{"compound": "Ni3Co2Si10", "space_group": "R-3m, no. 166", "method": "MACE-MPA-0 (machine-learned potential)", "arithmetic mean of the Voigt and Reuss shear moduli [GPa]": 60.20, "Young's modulus (Voigt–Reuss–Hill average) [GPa]": 162.4, "elastic constant C11 [GPa]": 272.0, "elastic constant C12 [GPa]": 139.3, "elastic constant C13 [GPa]": 125.5, "elastic constant C33 [GPa]": 284.3}
{"compound": "body-centered cubic Si", "space_group": "Im-3m, no. 229", "method": "LDA", "near-Fermi-level density of states (DOS, window half-width ≈ 0.4 eV) [states/eV per atom]": 0.454, "energy difference ΔE with respect to the Pm-3m phase [meV atom⁻¹]": 170.3}
{"compound": "NbSF2", "space_group": "P4/mmm, no. 123", "system": "(001) in-plane biaxial strain of -1.5%", "method": "MS2", "calculated E_g [eV]": 0.00}
{"compound": "BiSb3S2Te4", "space_group": "R3m", "system": "-1.2% biaxial strain in the (001) plane", "method": "PET-OMat-S+D3(BJ) (machine-learned potential)", "strain energy per atom [meV atom⁻¹]": 1.559, "half-trace of the in-plane stress tensor (compression negative) [GPa]": -0.692}
{"compound": "Mn3Ba2As2O2", "space_group": "I-4m2, no. 119", "system": "under uniaxial strain of -3% in the [110] direction", "method": "r²SCAN", "magnetic moment [μB per atom]": 0.48}
{"compound": "willemite-II Si3N4", "system": "(111) in-plane biaxial strain of -2.4%", "method": "PET-OMAD-S (machine-learned potential)", "strain energy per atom [meV atom⁻¹]": 21.22, "half-trace of the in-plane stress tensor (compression negative) [GPa]": -15.15}
{"compound": "Mn2CuScS4", "space_group": "P4/mmm, no. 123", "system": "pressure: 2 GPa", "method": "GGA-PBE", "near-Fermi-level density of states (DOS, window half-width ≈ 0.2 eV) [states/eV per atom]": 0.488, "near-E_F spin polarization [%]": 31.69, "largest local spin magnetic moment μ_spin [Bohr magnetons]": 1.266}
{"compound": "matlockite-type SrFCl", "space_group": "P4/nmm", "system": "-1.2% biaxial strain in the (001) plane", "method": "HSE06@PBE", "calculated minimum direct band gap [eV]": 7.295}
{"compound": "Al9NbTa2", "space_group": "Fmmm, no. 69", "method": "GGA-PBE", "mean atomic volume [Å³ per atom]": 16.0}
{"compound": "Nb2HfSi6", "space_group": "C222, no. 21", "method": "PET-OMAD-S (machine-learned potential)", "arithmetic mean of the Voigt and Reuss shear moduli [GPa]": 110.0, "Young's modulus (Voigt–Reuss–Hill average) [GPa]": 266.2, "isotropic Poisson ratio (VRH)": 0.210, "polycrystalline P-wave velocity [km/s]": 6.726, "v_t (polycrystal) [km/s]": 4.074, "elastic-constant Debye temperature T_D [K]": 545.6}
{"compound": "BiSb3SeTe5", "space_group": "Cm", "system": "+1.2% biaxial strain in the (100) plane", "method": "PBE+D3(BJ)", "longest Sb–X distance (X = first-shell neighbor) [Å]": 3.216, "strain component in the direction normal to (100) [%]": -1.297}
{"compound": "Ir6GeSi2", "space_group": "P-6", "method": "GGA-PBE", "mean atomic volume [Å³ per atom]": 14.6}
{"compound": "BiBaO2Cl", "space_group": "Cmcm, no. 63", "system": "+2% biaxial strain parallel to (001), zero out-of-plane strain", "method": "PBE+D4", "hole eff. mass (directional harmonic avg.) [m_e]": 2.801}
{"compound": "SiO2", "space_group": "Ama2", "method": "HSE06@PBE", "calculated minimum direct band gap [eV]": 7.575, "observed": "SiO2 (P42/mnm): optical gap 8.75 eV (single crystal, 290 K, optical absorption threshold)"}
{"compound": "SnAg2Au", "space_group": "Amm2, no. 38", "method": "GGA-PBEsol", "near-Fermi-level density of states (DOS, window half-width ≈ 0.2 eV) [states/eV per atom]": 0.286}
{"compound": "Zn2CdS3", "space_group": "P3m1, no. 156", "system": "(0001) in-plane biaxial strain of -0.8%", "method": "GGA-PBEsol", "mean atomic volume [Å³ per atom]": 20.8}
{"compound": "La2PtO4", "space_group": "I4/mmm", "system": "on the lattice of La2NiO4", "method": "GGA-PBE", "near-Fermi-level density of states (DOS, window half-width ≈ 0.2 eV) [states/eV per atom]": 0.146}
{"compound": "SnSi2C3", "space_group": "I-4m2, no. 119", "method": "LDA", "formation energy from the elements [eV/atom]": 0.20}
{"compound": "AlInO3", "space_group": "R3m, no. 160", "method": "GGA-PBEsol", "formation energy from the elements [eV/atom]": -2.37}
{"compound": "Hf3Ti2Zr2Si5", "space_group": "C2, no. 5", "system": "pressure: 4.5 GPa", "method": "r²SCAN+rVV10", "near-Fermi-level density of states (DOS, window half-width ≈ 0.4 eV) [states/eV per atom]": 0.609}
{"compound": "NiPdCoMn", "space_group": "Pmmm, no. 47", "system": "(100) in-plane biaxial strain of -3%", "method": "GGA-PBEsol", "magnetic moment [μB per atom]": 1.32}
{"compound": "tetragonal WO3", "space_group": "P4/ncc, no. 130", "method": "AM05", "calculated E_g [eV]": 0.73, "observed": "WO3 (phase not stated): band gap 2.6 eV (direct)"}
{"compound": "fcc Ca", "space_group": "Fm-3m, no. 225", "method": "r²SCAN+D3(BJ)", "mean atomic volume [Å³ per atom]": 42.6, "observed": "volume 43.34 Å³/atom (diffraction)"}
{"compound": "half-Heusler SnPtTh", "method": "PET-OMat-S (machine-learned potential)", "arithmetic mean of the Voigt and Reuss shear moduli [GPa]": 42.37, "Young's modulus (Voigt–Reuss–Hill average) [GPa]": 112.7, "elastic constant C11 [GPa]": 185.2, "elastic constant C12 [GPa]": 73.32, "elastic constant C44 [GPa]": 35.13, "isotropic Poisson ratio (VRH)": 0.330}
{"compound": "ordered TlI0.5Br0.5", "space_group": "P4/mmm, no. 123", "method": "GGA-PBEsol", "formation energy from the elements [eV/atom]": -0.79}
{"compound": "cristobalite-type BPO4", "space_group": "I-4, no. 82", "method": "PBE+D3(BJ)-ATM", "mean atomic volume [Å³ per atom]": 10.6, "observed": "volume 10.38 Å³/atom (diffraction)"}
{"compound": "ordered AlSe0.5S0.5", "space_group": "P-6m2, no. 187", "method": "PBE+D3(BJ)", "ρ_calc [g/cc]": 2.977, "mean nearest-neighbour (NN) spacing [Å]": 2.385, "lattice parameter a [Å]": 3.640, "Al-site bond length averaged over the 4 nearest neighbours [Å]": 2.430}
{"compound": "PdIrFe2", "space_group": "P4/mmm, no. 123", "system": "(001) in-plane biaxial strain of -0.8%", "method": "r²SCAN", "magnetic moment [μB per atom]": 0.00}
{"compound": "In4O4TeSe", "space_group": "Cmmm", "method": "r²SCAN", "formation energy from the elements [eV/atom]": -1.11}
{"compound": "δ-CuTi", "system": "under uniaxial strain of +2.4% in the [100] direction", "method": "PET-OMat-S (machine-learned potential)", "strain energy per atom [meV atom⁻¹]": -2.216, "uniaxial stress (tension positive) [GPa]": -1.234}
{"compound": "AlFe2Bi3O9", "space_group": "Cmmm, no. 65", "method": "LDA", "magnetic moment [μB per atom]": 0.43}
{"compound": "Al2GaScO6", "space_group": "R3, no. 146", "method": "GGA-PBE", "conduction-band effective mass [m_e]": 0.43}